How well do first-principles methods describe NaCrSe2 (R-3m)?

Volume
- calculated, r2SCAN meta-GGA: 20.72 Å³/atom
- calculated, DFT (PBEsol): 20.16 Å³/atom
- calculated, r²SCAN+rVV10: 20.4 Å³/atom
- calculated, SevenNet-l3i5 (machine-learned potential): 21.15 Å³/atom
- calculated, PET-OMat-S (machine-learned potential): 21.13 Å³/atom
- calculated, MACE-MPA-0 (machine-learned potential): 21.27 Å³/atom
- calculated, OFR2: 19.99 Å³/atom
- calculated, DFT (PBE): 21.09 Å³/atom
- calculated, PBEsol+U: 20.76 Å³/atom
- calculated, SevenNet-0 (machine-learned potential): 21.09 Å³/atom
- calculated, DFT-LDA: 19.36 Å³/atom
- calculated, PW91: 21.04 Å³/atom
- calculated, WC: 20.29 Å³/atom
- experiment: 20.50 Å³/atom (300 K, diffraction)
- experiment: 20.34 Å³/atom (4 K, diffraction)

Curie-Weiss temperature
- calculated, r2SCAN meta-GGA: 232 K
- experiment: 130 K